Simulation summary

Within EAM (force field), AgAu₂Cu₂Pd₃ (R3m) is found to have a volume of 15.1 Å³/atom.
CrMo₅Ta₆ (Immm) was studied in DFT-PBEsol, where its volume equals 16.0 Å³/atom.
Within DFT-PBEsol, CuNi₃Pt (R3m) (2.5 GPa) is found to have a volume of 11.7 Å³/atom.
Within SevenNet-l3i5 (machine-learned potential), Ba₇Bi₃O₂ (I4/mmm) is found to have a volume of 37.5 Å³/atom.
Within DFT (LDA), In5GaN3As3 (Cm) is found to have a volume of 19.9 Å³/atom.
Within PET-MAD-S 1.6 (machine-learned potential), Ag₂CaPbSSe₃ (P1) (2 GPa) is found to have a volume of 24.4 Å³/atom.
Within DFT-r2SCAN, Br₄Cl₂In₂Pd (I4/mmm) (uniaxial strain ε = -0.5% along [001]) is found to have a volume of 28.6 Å³/atom.
Within DFT (LDA), rock-salt SnTe (Fm-3m) is found to have a volume of 30.9 Å³/atom. In the lab, it shows a volume of 31.11 Å³/atom (diffraction).
As₂Cu₂GeHf₂Si (P4̄m2) was studied in DFT-PBEsol, where its volume equals 15.7 Å³/atom.
Within DFT-PBEsol, Co₂NiSi₅Ti (P3m1) (uniaxial strain ε = -0.8% along [112̄0]) is found to have a volume of 13.1 Å³/atom.
BrHSTi (R3m) was studied in SevenNet-l3i5+D3(BJ) (machine-learned potential), where its volume equals 15.7 Å³/atom.
Within SevenNet-l3i5 (machine-learned potential), CFe₃Li (Pm3̄m) is found to have a volume of 10.7 Å³/atom.
InKO₂ (R3̄m) was studied in MACE-MPA-0 (machine-learned potential), where its volume equals 15.1 Å³/atom.
Within DFT-PBEsol, Ga₄Ni₃Sr₂Zn (P4̄m2) is found to have a volume of 17.8 Å³/atom.
AgCdCuGeSe₂Te₂ (P1) (uniaxial strain ε = -2% along [010]) was studied in DFT-r2SCAN, where its volume equals 27.3 Å³/atom.
Within rVV10, CoFe₆ (R3̄m) (3 GPa) is found to have a volume of 11.4 Å³/atom.